DFT results

With r²SCAN, we obtain for AcSbTe [Pnma] a net spin moment of 0.0 μ_B/atom.

Calculations on (C2H6O)2(Br2) [C2] with r2SCAN+D4 yield a ρ of 1.97 g/cm3 and a decomposition energy (negative if stable) of 144 meV per atom.

With PBE, we obtain for TaPt3 [P63/mmc] an E_form of -0.7 eV atom⁻¹.

When Al4CO4 (Cmc21) is measured, the volume is 12.46 Å³/atom (diffraction). Calculations on aluminum tetraoxycarbide [Cmc2_1] with r²SCAN yield an atomic volume of 12 Å3/atom.